VTi2Si3C6 (space group P3m1), -1% uniaxial strain along [11-20] by LDA → D(E) averaged from about 0.4 eV below to about 0.4 eV above EF 0.306 states/eV per atom
Y6IrS12 (space group R-3, no. 148) by r²SCAN → mean atomic volume 23.0 Å³/atom
Hf3TiS8, sheet, in-plane εxx = εyy = +3% by TM → CBM depth below vacuum 5.51 eV
β-BBO, uniaxial [0001] strain of -2% by PET-OMat-S (machine-learned potential) → mean atomic volume 14.2 Å³/atom [experiment: unstrained BaB2O4 (R3c): volume = 13.72 Å³/atom (298 K, diffraction)]
C10H6Ga2F4N4 (space group C2/m), +3% uniaxial strain along [001], other dimensions held by HSE06+D3(BJ) → electron effective mass 3.15 m_0
Ta8Nb3 (space group C2/m, no. 12) by SevenNet-l3i5 (machine-learned potential) → lowest optical-branch frequency at the BZ center (negative for an imaginary mode) 64.39 cm⁻¹
Na2ZnSnSe4 (space group I-42m), I-42m order with 33% unlike pairs by HSE06 → mass per unit volume 4.745 g/cc, mean nearest-neighbor separation 2.677 angstrom, a-axis length 7.635 angstrom, c 19.66 angstrom
Co2N (dicobalt nitride) (space group Pbcn, no. 60) by r²SCAN-L → mean atomic volume 9.0 Å³/atom [experiment: Co2N (Pnnm): volume = 9.52 Å³/atom (diffraction)]
HgCr2O4 (space group I41/amd), -3% biaxial strain in the (100) plane, other dimensions held by r²SCAN → mean nearest-neighbor separation 1.990 angstrom, shortest Hg–neighbor distance in the first coordination shell 2.132 angstrom, maximum first-shell bond length around mercury 2.147 angstrom
InGa2Sb3N6 (space group Amm2, no. 38), using the InGa2Al3N6 cell parameters by r²SCAN-L → D(E) averaged from about 0.4 eV below to about 0.4 eV above EF 0.212 states/eV per atom
Fe2NiPt (space group P4/mmm) by SCAN+rVV10 → mean atomic volume 12.2 Å³/atom
SrCaRh2In8 (space group Pmm2) by optB88-vdW → D(E) averaged from about 0.4 eV below to about 0.4 eV above EF 0.301 states/eV per atom
rock-salt KBr (space group Fm-3m), -3% uniaxial strain along [111] by PBEsol+D3(BJ) → theoretical Eg (direct) 4.286 eV [experiment: unstrained KBr (rock salt, Fm-3m): band gap = 7.4 eV (mostly low-temperature values)]
InPbSb (space group P63mc), +1.5% biaxial strain in the (0001) plane by TM (remark: doubtful) → D(E) averaged from about 0.2 eV below to about 0.2 eV above EF 0.418 states/eV per atom
C4Br2F6Te (space group C2/c), at 6 GPa by HSE06+D3 → theoretical electronic band gap 3.21 eV
Fe4Ga5Si3 (space group C2, no. 5) by r²SCAN (remark: doubtful: it includes the strain energy of another functional's geometry) → formation energy from the elements 0.11 eV/atom
V2Se3 (space group R-3, no. 148) by PBEsol → mean atomic volume 17.7 Å³/atom
UWN4 (space group P4/mmm, no. 123), (001) biaxial strain, ε = +1% by revTPSS → D(E) averaged from about 0.2 eV below to about 0.2 eV above EF 0.430 states/eV per atom
AlB2-type chromium diboride by vdW-DF2 → magnetization M 0.37 μB/atom
Sn5Ge4Si7 (space group Pm, no. 6) by PBEsol → theoretical electronic band gap 0.00 eV
W3Ta7 (space group C2/m, no. 12) by PET-MAD-S 1.6 (machine-learned potential) → bulk modulus B0 163 GPa
AgCu7 (space group P-6m2, no. 187), external pressure of 6 GPa by vdW-DF → D(E) averaged from about 0.2 eV below to about 0.2 eV above EF 0.289 states/eV per atom
C14H4S12 (space group P21) by PET-MAD-S 1.6+D3(BJ) (machine-learned potential) → mean atomic volume 15.7 Å³/atom [experiment: volume = 16.21 Å³/atom (210 K, diffraction)]
Mg2Ni3Si Laves phase by rev-vdW-DF2 → theoretical electronic band gap 0.00 eV
Y3Ni3Cd2N2 (space group R-3m, no. 166) by PBEsol → mean atomic volume 16.1 Å³/atom
gamma-gallium selenide by r²SCAN+D3(BJ) → mean atomic volume 24.5 Å³/atom [experiment: GaSe (P63/mmc): volume = 24.24 Å³/atom (diffraction)]
Sc4AgGa2In (space group R-3m), at 16 GPa by MACE-MPA-0 (machine-learned potential) → mean atomic volume 17.3 Å³/atom
CaCdMg4Cu4 (space group P-1, no. 2) by PBEsol → formation energy from the elements -0.03 eV/atom
TaRhCoPt (space group Pmmm, no. 47), uniaxial [001] strain of +0.5% by PBEsol+SOC → magnetization M 0.17 μB/atom
NaSrHgBi (space group F-43m, no. 216), (001) biaxial strain, ε = -1.5% by PBEsol → mean atomic volume 28.9 Å³/atom
Mg2Nb2Sc (space group I4/mmm), on the lattice of Mg2Hf2Sc by PBEsol → D(E) averaged from about 0.2 eV below to about 0.2 eV above EF 0.823 states/eV per atom, C11 106.3 GPa, C12 8.93 GPa, C13 50.20 GPa, C33 41.94 GPa, C44 54.67 GPa
SnPo (space group F-43m, no. 216) by PET-MAD-S 1.6 (machine-learned potential) → C11 28.74 GPa, C12 24.85 GPa, C44 -0.08 GPa